Compound  Space group  Case  Method  Remark  Result  measured
Ca4Fe4P4CN3  I4mm  -  PBEsol  -  elastic constant C33 272.7 GPa; elastic constant C44 80.39 GPa; Poisson's ratio (Hill average) 0.254; longitudinal speed of sound in a polycrystal 7.558 km/s; transverse speed of sound in a polycrystal 4.339 km/s; elastic Debye temperature 605.5 K  -
Sc4RuNi2Zn  R-3m  -  SevenNet-0 (machine-learned potential)  -  lowest optical phonon at the zone centre (negative if imaginary) 60.56 cm⁻¹  -
KInBr3  R3  -  PET-MAD-S 1.6+D3(BJ) (machine-learned potential)  -  lowest optical phonon at the zone centre (negative if imaginary) 35.33 cm⁻¹  -
Tl2Te5  C2/m  -  PBEsol  -  volume 33.0 Å³/atom  -
Ti2Ni4InGa  P4/mmm  -  PBEsol  -  volume 13.2 Å³/atom  -
C6H7NTe3  P21/m  -  rVV10  without LO-TO splitting  highest zone-center phonon frequency 3086 cm-1  -
beta-GeTe  -  2 GPa  r2SCAN+SOC  doubtful: the gap is so narrow that the bands may be crossed or inverted  computed band gap 0.03 eV  GeTe (R3m) at ambient pressure: optical gap 0.5 eV
Pb2ZnGe2O7  P-421m  6 GPa  HSE06  -  computed smallest direct gap 3.325 eV; median energy of the optical transitions 8.893 eV  -
Te4As3PS2  Cm  -  MN12-SX  -  computed smallest direct gap 0.914 eV  -
KSbCl4  C2/m  -  HSE06+D3(BJ)  doubtful  mean electron effective mass 0.75 m_e  -
MgSb2O6  P-31m  -  PBEsol  -  volume 11.7 Å³/atom  MgSb2O6 (P42/mnm): volume 10.97 Å³/atom (diffraction)
SrPdCu4  P-6m2  (0001) in-plane biaxial strain of +1.5%, no out-of-plane cell relaxation  r2SCAN  -  mean distance to the nearest neighbour 2.635 Å; shortest distance from Pd to its first shell of neighbours 2.594 Å; longest distance from Pd to its first shell of neighbours 2.594 Å  -
PdCo2Pt5Ni2  P2/m  -  SevenNet-0 (machine-learned potential)  -  bulk modulus 214 GPa  -
MgTi2TaO6  R3  +0.8% biaxial strain in the (0001) plane  PBEsol  -  energy relative to the unstrained cell 1.155 meV/atom; mean in-plane stress, positive in tension 2.347 GPa  -
Co2RuNi2Al5  P4mm  -  PBEsol  -  net magnetic moment 0.02 μB/atom  -
K3AuSn4  Pmmn  3 GPa  PBEsol  -  volume 30.8 Å³/atom  -